Computed values

Q: What does PBE+D3(BJ) give for a free-standing 2D crystal of Sb2S3 (space group No. 166) (1-layer)?
A: The ionization energy is 5.81 eV.

Q: What does PBE0@PBE give for a free-standing 2D crystal of tetragonal BaSnF4 (1-layer)?
A: The ionization energy is 6.75 eV.

Task: estimate the RPBE result for the (11-20) ordered In0.75Al0.25P surface (space group No. 156) (4.1 Å thick).
Answer: ionization energy 5.43 eV

Q: What does PBE+D3(BJ) give for a free-standing 2D crystal of BiSbSTe2 (space group No. 160) (3 monolayers) (remark: doubtful)?
A: The ionization energy is 4.06 eV.

Task: estimate the revPBE result for the (11-20) ordered Cd0.5Zn0.5Se0.5Te0.5 surface (space group No. 156) (6.4 Å thick).
Answer: ionization energy 5.43 eV

Task: estimate the r2SCAN result for the (001) ordered Si0.5Ge0.5 surface (space group No. 15) (film thickness: 13.9 Å, termination: H).
Answer: ionization energy 4.87 eV

Q: What does r²SCAN+D4 give for the (10-10) Cd3MgZn2O6 surface (space group No. 157) (10.1 Å thick)?
A: The ionization energy is 5.94 eV.

Q: What does PBE give for the (110) TiSnSe4 surface (space group No. 74) (5.2 Å thick)?
A: The ionization energy is 5.50 eV.

Task: estimate the rev-vdW-DF2 result for a free-standing 2D crystal of orthorhombic SnSe (space group No. 62) (2 monolayers).
Answer: ionization energy 4.54 eV
As measured, SnSe (orthorhombic (GeS-type, Pnma)) has an ionisation energy of 4.92 eV ((100) face, XPS secondary cut-off).

Q: What does LDA give for the (100) Ga3As2P surface (space group No. 119) (6.0 Å thick)?
A: The ionization energy is 5.31 eV.

Q: What does PBEsol give for the (100) ordered Ga0.4Al0.6P0.4As0.6 surface (space group No. 44) (8.0 Å thick)?
A: The ionization energy is 5.44 eV.

Task: estimate the vdW-DF2 result for a (001) thin film of ordered Mg0.5Zn0.5O (parent-cubic {100} orientation, thickness of about 9 Å, with replacement of the outermost zinc by tin).
Answer: ionization energy 4.55 eV

Task: estimate the PBEsol result for the (100) tetragonal HfO2 surface (7.1 Å thick).
Answer: ionization energy 5.82 eV

Q: What does PBE give for the (010) In2Hf2O7 surface (space group No. 12) (13.5 Å thick)?
A: The ionization energy is 7.00 eV.

Q: What does PBE0@PBE give for the (010) ZrO2 surface (space group No. 62) (3.4 Å thick)?
A: The ionization energy is 8.76 eV.

Q: What does PBEsol+D3(BJ) give for the (001) surface of cubic KBH4 (space group F-43m) (10.0 Å film)?
A: The ionization energy is 6.67 eV.